Simulation summary

Sc2AlO3(BO3) (No. 11) by PBEsol -> computed smallest direct gap 4.55 eV
Rb2NaTlF6 (Fm-3m) by HSE06 -> computed smallest direct gap 5.74 eV
LuOI (lutetium oxyiodide) (No. 12) by HSE06 -> computed smallest direct gap 4.39 eV
In2W2O7 (No. 2) by HSE06 -> computed smallest direct gap 1.79 eV
RbPS3 (No. 160) by HSE06 -> computed smallest direct gap 2.55 eV
KAlS2 (No. 140) by r2SCAN -> computed smallest direct gap 4.54 eV
K2LiScH6 (No. 225) by HSE06+D3 -> computed smallest direct gap 4.42 eV, density ρ 1.75 g/cm³, energy relative to competing phases 84 meV per atom
InTe (R-3m) by HSE06 -> computed smallest direct gap 1.21 eV, density ρ 5.15 g/cm³ [expt.: InTe (tetragonal TlSe-type, I4/mcm): band gap = 0.4 eV (77 K, scanning tunnelling spectroscopy); InTe (tetragonal, I4/mcm): density = 6.29 g/cm³]
ordered Cs0.5Na0.5As (No. 20) by HSE06 -> computed smallest direct gap 0.94 eV
Zn2HfTiN4 (I-4) by HSE06 -> computed smallest direct gap 3.85 eV
NaHSO4·H2O (Cc) by HSE06 -> computed smallest direct gap 7.46 eV
SrCdBiH (No. 156) by HSE06 -> computed smallest direct gap 1.01 eV
CsLuCdTe3 (No. 63) by HSE06 -> computed smallest direct gap 2.26 eV
imiterite (Ag2HgS2) by HSE06 -> computed smallest direct gap 1.45 eV, computed band gap in the presence of spin-orbit coupling 1.44 eV
RbDy2CuSe4 (No. 63) by HSE06 (remark: 4f levels left out) -> computed smallest direct gap 1.94 eV
SrCu2O2 (I41/amd) by HSE06 -> computed smallest direct gap 3.19 eV [expt.: band gap = 3.3 eV]
RbPS2Cl2 (No. 15) by HSE06 -> computed smallest direct gap 3.38 eV
CdInBr3 (No. 62) by HSE06 -> computed smallest direct gap 2.91 eV
ZnAlAsSe (No. 25) by r2SCAN -> computed smallest direct gap 1.55 eV
tetragonal zirconium oxysulfide by HSE06 -> computed smallest direct gap 1.66 eV
YInP2Se6 (P21) by HSE06 -> computed smallest direct gap 1.84 eV
RbKCeTeO6 (No. 146) by HSE06 -> computed smallest direct gap 3.88 eV
RbAuH4 (No. 140) by PBEsol -> computed smallest direct gap 4.08 eV
LiTaWO6 (No. 102) by HSE06 -> computed smallest direct gap 3.25 eV, computed band gap in the presence of spin-orbit coupling 3.25 eV
Cs2TlSbI6 (No. 225) by r2SCAN+rVV10 -> computed smallest direct gap 0.79 eV
Hg2P2Se6 (No. 2) by HSE06 -> computed smallest direct gap 1.81 eV
Na2FeAgAs2 (P-4m2) by HSE06 -> computed smallest direct gap 1.03 eV
MgHg2ZnS4 (I-4) by HSE06 -> computed smallest direct gap 1.94 eV
Ba4N2ClF (No. 166) by HSE06 -> computed smallest direct gap 1.87 eV
Ac2MgO4 (No. 139) by HSE06 -> computed smallest direct gap 4.07 eV, density ρ 8.85 g/cm³, energy relative to competing phases 25 meV per atom
LaZnGaO4 (No. 82) by HSE06 -> computed smallest direct gap 4.70 eV
Sr3B2Se6 (No. 167) by HSE06 -> computed smallest direct gap 3.03 eV